bond-order (force field) gives ZnCdTe2 in #115 (+3.6% equibiaxial strain in (001)) an average volume per atom of 31.4 Å³/atom. PBE+U gives Rb2MnVF8 in #13 a lattice parameter a of 7.826 Å, a lattice parameter b of 6.289 Å, a length of lattice vector c of 11.12 Å and a conventional-cell β of 134.3 degrees. PBEsol predicts that vacancy-ordered double perovskite Rb2SnCl6 has an average volume per atom of 29.0 Å³/atom. As measured, Rb2SnCl6 (Fm-3m) has a volume of 28.94 Å³/atom (diffraction). PW91 gives a sheet of LaI2 (+3.2% biaxial strain in its plane) a N(E) within ~0.2 eV of E_F of 0.494 states/eV per atom, a strain energy E_s of 21.50 meV per atom and a mean normal membrane stress (tension positive) of 1.773 N/m.